Computed values

PBEsol run on tetragonal HfO2, biaxial ε∥ = +1.5%, (001) plane finished: static dielectric constant = 134.1 [lab value: unstrained HfO2 (phase not stated): static permittivity = 25 (bulk value)]
PBEsol run on Al2Se3 (R3) (remark: doubtful) finished: static dielectric constant = 10.6
PBE run on ScN (F-43m), keeping the InN lattice finished: static dielectric constant = 15.2 [lab value: ScN (Fm-3m): static permittivity = 29.5 (film, spectroscopic ellipsometry)]
r2SCAN run on 15R-SiC, biaxial ε∥ = +1%, (0001) plane finished: static dielectric constant = 10.0 [lab value: unstrained SiC (15R, R3m): static permittivity = 9.7 (in the basal plane)]
PBE run on half-Heusler TaFeSb (F-43m) finished: static dielectric constant = 36.8
PBEsol run on rutile-type CaBr2, uniaxially strained by +2% along [110], zero transverse strain finished: static dielectric constant = 7.8
PBE run on Ga2AlN3 (R3), biaxial ε∥ = +2.4%, (0001) plane finished: static dielectric constant = 10.7
LDA run on La2O3 (P-3m1) finished: static dielectric constant = 24.0 [lab value: static permittivity = 30 (approximate value)]